Simulation summary

With PBEsol0, we obtain for BaSrZr2O6 (space group Pmm2) (-1.5% uniaxial strain along [001]) a calculated smallest valence-to-conduction band gap at the same k-point of 5.773 eV.
Calculations on hexagonal Mo1 S1 Se1 (space group P-6m2) (under an applied pressure of 1 GPa) with GW (G₀W₀@PBE) yield a calculated smallest valence-to-conduction band gap at the same k-point of 1.411 eV.
With HSEsol, we obtain for cubic double perovskite Ba2YTaO6 a calculated smallest valence-to-conduction band gap at the same k-point of 4.860 eV. Experimentally, it has a band gap of 4.6 eV (powder, diffuse reflectance).
With HSE06@PBE, we obtain for trigonal K2 Li2 Se3 Te1 (space group P3m1) (under an applied pressure of 0.5 GPa) a calculated smallest valence-to-conduction band gap at the same k-point of 1.256 eV.
With r²SCAN, we obtain for rhombohedral Ga1 In1 O4 Zn1 (space group R3m) (uniaxially strained by -3% along [0001]) a calculated smallest valence-to-conduction band gap at the same k-point of 1.865 eV. Measurements on unstrained Ga1 In1 O4 Zn1 (R-3m) find a band gap of 3.5 eV (single crystal).
Calculations on wurtzite LaN with HSE06 yield a calculated smallest valence-to-conduction band gap at the same k-point of 2.462 eV.
Calculations on rhombohedral ordered AlP0.5As0.5 (space group R3m) (+2% equibiaxial strain in (0001)) with HSE06@PBE yield a calculated smallest valence-to-conduction band gap at the same k-point of 2.626 eV.
Calculations on rhombohedral Cl12 Cs4 Hf1 Sn1 (space group R-3m) (+1.5% equibiaxial strain in (10-10)) with HSE06@PBE yield a calculated smallest valence-to-conduction band gap at the same k-point of 4.335 eV.
With HSE06@PBE, we obtain for 4H-ZnSe (space group P6_3mc) a calculated smallest valence-to-conduction band gap at the same k-point of 2.132 eV. When ZnSe (F-43m) is measured, the band gap is 2.6 eV (0 K).
With PBE+D3(BJ), we obtain for trigonal Se (space group P3_221) (uniaxially strained by -4.5% along [1-100]) a calculated smallest valence-to-conduction band gap at the same k-point of 0.338 eV. In the lab, unstrained Se (P3221) shows a smallest direct gap of 1.95 eV (at an unstated temperature).
Calculations on Pb2TiSnO6 (space group P4/mmm) with HSE06 yield a calculated smallest valence-to-conduction band gap at the same k-point of 3.051 eV.
Calculations on In2GaAl2P5 (space group Cm) (-3% biaxial strain in the (010) plane, other dimensions held) with HSE06@PBE yield a calculated smallest valence-to-conduction band gap at the same k-point of 2.611 eV.